When orthorhombic magnesium beryllium selenide MgBe2Se3 [Cmc21, No. 36] (temperature: 300) is calculated with HSE06, the lattice thermal conductivity along the most conductive direction at 300 K from the Boltzmann transport equation with HSE06 is 21.00 W/(m·K), the direction-averaged LTC in the isotopically pure limit at 300 K (phonon BTE at the HSE06 level) is 22.66 W/(m·K), the four-phonon scattering fraction for heat-carrying phonons at 300 K (BTE, HSE06) is 6.0 %, the phonon mean free path at 50% cumulative lattice thermal conductivity at 300 K (BTE, HSE06) is 176.4 nm, the aa component of the lattice thermal conductivity tensor at 300 K (phonon Boltzmann equation, DFT-HSE06) is 18.73 W/(m·K) and the κph,b (300 K, HSE06 BTE) is 21.00 W/(m·K).

We ran r2SCAN+U, with HSE06's ε∞ on Sc4V2O9 [P-3c1] and found that its ε(0) is 25.1.

In the lab, CdF2 (Fm-3m) shows a band gap of 7.8 eV (an indirect gap, at an unstated temperature). When tetragonal cadmium difluoride [P42/mnm, No. 136] is calculated with r2SCAN0, the calculated energy band gap is 6.18 eV.

We ran Meep, on r2SCAN on orthorhombic intermetallic NbPt2 [Immm, No. 71] (gap: HSE06) and found that its mask-induced best-focus difference between two pitches is 9.4 nm and its dense-line contrast of the mask is 93.0 %.